DFT results

Q: What does HSE give for tetragonal Lu2CrAlO6 (P4/mmm, tetragonal) (remark: not the ground state)?
A: The total magnetic moment per atom is 0.30 μB/atom.

Q: What does RS-DDH+SOC give for monoclinic AgNCO (Cm, monoclinic)?
A: The computed electronic band gap is 4.79 eV.

Q: What does HSE give for Nb3VMoC5 (Cm)?
A: The formation energy per atom is -0.46 eV/atom.

Task: estimate the GGA-PBEsol result for orthorhombic CuAlS2 (Pmn2_1, orthorhombic).
Answer: density ρ 3.529 g/cm^3, average nearest-neighbor distance ⟨d_NN⟩ 2.222 Å, a-axis lattice constant 3.755 Å, b-axis lattice constant 7.394 Å, c-axis lattice parameter 5.242 Å and mean bond length between the S site and its 4 nearest neighbours 2.281 Å
In experiments on CuAlS2 (chalcopyrite, I-42d), the density is 3.47 g/cm³.

Task: estimate the EV93 result for orthorhombic Nb3Co3Pt2 (Pmm2, orthorhombic) (on the lattice of Mo3Co3Pt2).
Answer: total magnetic moment per atom 0.42 μB/atom

Task: estimate the r²SCAN result for tetragonal Cu2InBi (P4mm, tetragonal) (on the lattice of Ni2InBi).
Answer: near-Fermi-level density of states (DOS, window half-width ≈ 0.2 eV) 0.290 states/eV per atom and Fermi velocity averaged over the Fermi surface 10.59 10⁵ m/s

Q: What does DFT-LDA give for rhombohedral FeNi (R-3m, rhombohedral)?
A: The total magnetic moment per atom is 1.54 μB/atom.
In experiments on FeNi (alloy, Fm-3m), the saturation moment per atom is 1.64 μB (magnetic induction).

Task: estimate the PET-MAD-S 1.6 (machine-learned potential) result for tetragonal Nb3Al2 (P4/mbm, tetragonal).
Answer: G_VRH 91.95 GPa, Young's modulus E in the Hill approximation 228.0 GPa, C11 250.4 GPa, C12 89.97 GPa, C13 104.1 GPa and C33 217.7 GPa

Q: What does WC give for cubic CaSiO3 perovskite (Pm-3m)?
A: The V/N is 9.1 Å³/atom.
Measurements on CaSiO3 (P-1) find a volume of 12.18 Å³/atom (diffraction).

Q: What does WC give for tetragonal CrCo4Ga3 (P4/mmm, tetragonal)?
A: The formation energy per atom is -0.18 eV/atom.

Task: estimate the rVV10 result for RePt2SSe5 (P3m1).
Answer: near-Fermi-level density of states (DOS, window half-width ≈ 0.2 eV) 0.413 states/eV per atom, spin polarization P close to the Fermi level 61.60 %, G_VRH 26.95 GPa, Young's modulus E in the Hill approximation 68.78 GPa, C11 139.2 GPa and C12 54.66 GPa

Q: What does r²SCAN give for tetragonal Ba2CoPtN (P4/mmm, tetragonal) (remark: not the ground state; doubtful)?
A: The near-Fermi-level density of states (DOS, window half-width ≈ 0.2 eV) is 0.427 states/eV per atom, the G_VRH is 30.51 GPa, the Young's modulus E in the Hill approximation is 80.39 GPa, the C11 is 118.7 GPa, the C12 is 39.60 GPa and the C13 is 30.59 GPa.